Calculated properties

Formula, Space group, System, Functional, Atomic volume [A^3/atom], lab value
Mg2Ga, "P-62c, #190", pressurized to 8 GPa, r²SCAN, 17.5, Mg2Ga (P-62c) at ambient pressure: volume = 20.15 Å³/atom (diffraction)
WPtNi2Al4, "R3m, #160", +1.5% [11-20] uniaxial strain, PET-OMAD-S (machine-learned potential), 13.3, -
Cs3RbOCl2, "Immm, #71", -, PBEsol, 37.7, -
KHg2F5, "Immm, #71", -, PBEsol, 15.4, -